When Sr2SnH8 [No. 12] (-1% biaxial strain in the (001) plane) is calculated with DFT-HSE06, the computed E_gap is 3.25 eV. We ran DFT-PBEsol on KBiSTe [No. 160] and found that its volume per atom is 31.0 Å3/atom. We ran PBEsol+DMFT on HfTi2Cr2N5 [No. 160] (+2.4% biaxial strain in the (0001) plane) and found that its maximum dynamically screened moment of a d shell in the paramagnetic state is 2.687 Bohr magnetons and its maximum equal-time d-shell moment is 2.963 Bohr magnetons. We ran r2SCAN+D3(BJ) on Ag2TiCl6 [No. 148] (on the lattice of Ag2ZrCl6) and found that its elastic stiffness constant C33 is 31.89 GPa, its elastic stiffness constant C44 is 5.84 GPa and its Poisson's ratio (Hill) is 0.319. When BaCdAsF [No. 129] (+1.5% uniaxial strain along [001]) is calculated with MN15-L, the hole effective mass (harmonic mean over directions) is 0.423 mₑ. When Ga2CS [I-42d] is calculated with SevenNet-l3i5 (machine-learned potential), the volume per atom is 16.2 Å3/atom. We ran PET-MAD-S 1.6+D3(BJ) (machine-learned potential) on ordered Sn0.75Ge0.25SSe [No. 10] and found that its GH is 18.82 GPa, its Hill Young's modulus EH is 48.19 GPa and its Poisson's ratio (Hill) is 0.281. We ran DFT-HSE06 on Pd6CoSi7 [No. 123] (on the lattice of Ni6CoSi7) and found that its computed E_gap is 0.00 eV. We ran WC on defect chalcopyrite HgIn2Te4 and found that its computed Eg (direct) is 0.461 eV. In experiments on it, the band gap is 0.86 eV (defect chalcopyrite, 298 K, structure assignment uncertain). We ran rev-vdW-DF2 on TeSe3O8 [No. 6] (+2% uniaxial strain along [010]) and found that its optical absorption threshold at 10 per micron is 3.648 eV, its R at 589 nm is 17.37 %, its real part of the complex refractive index at 589 nm is 2.429, its extinction coefficient at 589 nm is 0.000, its real part of the complex refractive index at 193 nm is 1.701 and its extinction coefficient at 193 nm is 1.596. We ran MACE-MPA-0 (machine-learned potential) on CaMgZnSi2 [No. 119] (remark: without LO-TO splitting) and found that its highest optical phonon frequency at Γ is 374 1/cm. When La4SbP2S [P2/m] is calculated with DFT-HSE06, the compression modulus is 72 GPa. When ordered VPtSe2.5Te1.5 [No. 156] (spins alternating (0001) planes) is calculated with rev-vdW-DF2, the total magnetic moment per atom is 0.00 μ_B/atom. We ran DFT-PBEsol on CaH2 [No. 136] and found that its median optical excitation energy is 6.069 eV and its structural energy difference relative to the P63/mmc form is 114.4 meV atom⁻¹. We ran GFN1-xTB (tight binding) on 3R-MoSe2 [No. 160] (+2% uniaxial strain along [0001]) (remark: doubtful: it relaxed to a cell whose proportions differ from the given one's by over 8%) and found that its me* is 0.94 mₑ. When MoSe2 (1H monolayer, P63/mmc) is measured, the electron mass is 0.8 m_e (monolayer, temperature dependence of Shubnikov-de Haas oscillation amplitude). When Pt2Sn3 [No. 11] is calculated with DFT-r2SCAN, the computed E_gap is 0.00 eV. When ordered Ti3Al0.5Ga0.5N [No. 38] is calculated with SevenNet-0 (machine-learned potential) (remark: without LO-TO splitting), the highest optical phonon frequency at Γ is 505 1/cm. We ran DFT-HSE06 on Ti2WB2 [No. 127] and found that its lowest Γ-point phonon frequency excluding acoustic modes (imaginary reported as negative) is 154.0 1/cm. We ran DFT-PBEsol on ZrAgAl [P-62m] and found that its formation energy per atom is -0.28 eV/atom. When ordered In0.8Ga0.2N [No. 87] is calculated with DFT-r2SCAN, the volume per atom is 12.1 Å3/atom. When Ti3Nb2Cr2 [No. 12] is calculated with optB88-vdW, the electronic density of states near the Fermi level (within about 0.2 eV) is 1.371 states/eV per atom. When Ni4Sn3Sb [No. 25] is calculated with DFT-PBEsol, the computed E_gap is 0.00 eV. When SrCo3B [No. 74] is calculated with DFT-r2SCAN, the density is 6.114 g/cc, the average nearest-neighbor distance ⟨dNN⟩ is 2.247 Å, the unit-cell edge length a is 5.038 Å, the b-axis length is 7.901 Å, the unit-cell parameter c is 7.512 Å and the ⟨dNN⟩ (Co site, 2-fold coordination) is 2.086 Å. When PtNi2Cu3 [No. 38] (+2.25% shear strain between [001] and [100]) is calculated with DFT-r2SCAN, the electronic density of states near the Fermi level (within about 0.2 eV) is 0.655 states/eV per atom, the strain-induced change in total energy is 0.739 meV atom⁻¹ and the shear stress is 0.872 GPa. We ran BEEF-vdW on Ag2IrBr6 [R-3] (on the lattice of Ag2IrCl6) and found that its electronic density of states near the Fermi level (within about 0.2 eV) is 0.962 states/eV per atom. When Cs2PtSb2 [No. 63] is calculated with DFT-HSE06 (remark: doubtful: it includes the strain energy of another functional's geometry), the formation energy per atom is -0.61 eV/atom. When C7H3F2As [No. 11] (at 4 GPa) is calculated with HSE06+D3, the first-shell As bond distance (max.) is 1.651 Å and the relative volume change is -21.98 %. When BaLaTe2F [P4/nmm] is calculated with PET-MAD-S 1.6+D3(BJ) (machine-learned potential), the formation energy per atom is -2.63 eV/atom. We ran mTASK on Cs2KVBr6 [No. 225] (spins alternating (001) planes) and found that its largest on-site spin moment is 2.151 Bohr magnetons. When Mg3Y2Co2 [No. 12] is calculated with DFT-PBEsol, the computed E_gap is 0.00 eV. When ReWCr10 [No. 2] is calculated with DFT-PBEsol, the electronic density of states near the Fermi level (within about 0.4 eV) is 0.873 states/eV per atom. We ran DFT-PBEsol on LaYPt4Ni6 [No. 71] (no spin) and found that its electronic density of states near the Fermi level (within about 0.4 eV) is 1.081 states/eV per atom and its E − E(FM start) is 3.65 meV per Ni atom.